Calculations on monoclinic AsSeI (space group P2_1/c) (structure relaxed with r2SCAN+rVV10) with G0W0 from HSE06 yield a calculated band gap of 2.40 eV.

With vdW-DF2, we obtain for orthorhombic Mo2C a unit-cell edge length a of 4.833 Å, a b lattice parameter of 6.192 Å and a c-axis length of 5.328 Å. As measured, Mo2C (Pbcn) has a = 4.731 Å (powder XRD, on the paper's own axes).

Calculations on orthorhombic Ba2SmInSe5 (space group Cmc2_1) with B3LYP yield a unit-cell edge length a of 4.370 Å, a b lattice parameter of 19.607 Å and a c-axis length of 13.735 Å. In the lab, it shows a = 4.287, b = 18.805, c = 13.25 Å (153 K, diffraction, on the paper's own axes).

Calculations on triclinic CuWO4 with PBE yield a C33 of 153 GPa, a C44 of 65.0 GPa and a C66 of 61.9 GPa.

With B3LYP, we obtain for fergusonite LaNbO4 (space group C2/c) a V/N of 14.6 A^3/atom. Experimentally, it has a volume of 13.95 Å³/atom (diffraction).

With AM05, we obtain for C14 TiCr2 (space group P63/mmc) a spin magnetic moment of Ti of 0.00 μ_B and a spin magnetic moment of Cr of 0.00 μ_B.

Calculations on cubic ZnS2 (space group Pa-3) (based on the r2SCAN crystal structure) with evGW0 yield a calculated lowest direct bandgap of 3.28 eV.

With rev-vdW-DF2, we obtain for Co2SiO4 (space group Pnma) a unit-cell edge length a of 10.037 Å, a b lattice parameter of 5.913 Å and a c-axis length of 4.851 Å. As measured, it has a = 10.296, b = 5.998, c = 4.781 Å (diffraction, on the paper's own axes).

Calculations on triclinic K2Mn(SO4)2·2H2O (space group P-1) with B3LYP yield a unit-cell edge length a of 6.647 Å, a b lattice parameter of 7.567 Å, a c-axis length of 10.855 Å, a unit cell angle ∠(b, c) of 72.48 °, a β of 73.67 ° and a γ of 68.68 °.

Calculations on EuRu4Sb12 (space group Im-3) with PBE+D3 yield a spin magnetic moment of Eu of 6.80 μ_B.

Calculations on 7M-Ca2Ta2O7 with r²SCAN (remark: of the electrons alone, at long wavelengths) yield a refr. index of 2.07 and a Δn of 0.0122.

Calculations on Ruddlesden-Popper Sr2TiO4 (space group I4/mmm) with revPBE+D3 yield a heat of formation of -3.07 eV per atom. In experiments on Sr2TiO4 (I4/mmm), the formation enthalpy is -2288 kJ/mol (298 K, Kubaschewski's thermochemical tables).